compound; space group; case; functional; result; expt.
Li3N2; Immm; -; r²SCAN; 532 nm reflectivity contrast between light polarizations 87 points; -
Lu3Mg2GaTi2O12; I4_1/acd; -; HSE; computed direct gap E_g^dir 5.17 eV; -
layered LiCoO2; R-3m; temperature: 300; Boltzmann equation in r2SCAN+U; "Tr(κ_ph)/3 at room temperature from the phonon Boltzmann equation at the r2SCAN+U level 30.20 W m⁻¹ K⁻¹; lowest directional κ_L at room temperature (r²SCAN+U) 8.42 W m⁻¹ K⁻¹; κ_L,max/κ_L,min (r2SCAN+U, 300 K) 4.9; mode-averaged phonon linewidth normalized by frequency at room temperature in r2SCAN with a Hubbard U correction 1.4 %; κ_C/(κ_P + κ_C) at room temperature (r2SCAN+U phonon BTE) 1.00 %"; thermal conductivity 4 W/(m K) (polycrystal, 280 K, steady-state)
La2MgSiO6; R-3; -; HSE; computed band gap E_g 5.58 eV; -
Cu2Se; P4212; -; r2SCAN+rVV10; ΔE_f -0.09 eV atom⁻¹; Cu2Se (P21/c): formation enthalpy -65.7 kJ/mol, or -0.227 eV/atom (powder, 298.15 K, EMF)
KInTe; Pnma; -; r²SCAN; average volume per atom 38.9 A^3/atom; -
LaPt3Se4; Pm-3n; -; r2SCAN+rVV10; "calculated density 9.98 g/cc; energy above the lowest-energy combination of other phases 95 meV/atom; E_coh 5.07 eV atom⁻¹; Fermi-level density of states 0.41 per eV per atom"; -
Pt2SnO6; Pm; -; HSE; "computed direct gap E_g^dir 2.99 eV; calculated density 8.79 g/cc; energy above the lowest-energy combination of other phases 40 meV/atom"; -
Ag2NiGa2Te5; C2; temperature: 300; r²SCAN; "proportion of the scattering of heat-conducting phonons due to four-phonon processes at room temperature with the r²SCAN meta-GGA 15 %; phonon mean free path at which the normalized cumulative κ_L reaches 0.5 (BTE with r2SCAN, T = 300 K) 52.9 nm"; -
Cd2GeTe4; I-4; -; r²SCAN; optical dielectric constant calculated with r2SCAN 9.74; -
LaTl2; P6_3/mmc; -; GGA-PBEsol; "calculated density 10.62 g/cc; energy above the lowest-energy combination of other phases 76 meV/atom; Fermi-level density of states 0.62 per eV per atom"; -
aluminum antimonide; P6_3mc; -; HSE; computed band gap E_g 1.72 eV; AlSb (phase not stated): band gap 1.6 eV (indirect, approximate absorption edge, optical absorption)
Na6LiSc14As7S14; R3; -; G0W0@r2SCAN; "G0W0 Fermi surface complexity factor for electrons 6.6; smallest principal electron effective mass (G₀W₀) 0.37 m_0; largest principal electron effective mass (G₀W₀) 2.69 m_0; assured Fermi surface complexity factor for electrons from G0W0 6.6; assured G0W0 electron DOS effective mass 1.85 m_0"; -
PrRu4B4; P4_2/n; (100) face; DFT-LDA; work function 3.74 eV; -
Ga3VO7; R3m; -; r²SCAN; average volume per atom 11.9 A^3/atom; -
LiFe2CrRh2O8; P4_32_12; temperature: 300, grain: 50; Boltzmann equation in r2SCAN+U; "average frequency-normalised phonon broadening at room temperature from r2SCAN+U Boltzmann transport calculations 0.94 %; κ_C/(κ_P + κ_C) at room temperature (r2SCAN+U phonon BTE) 1.84 %"; -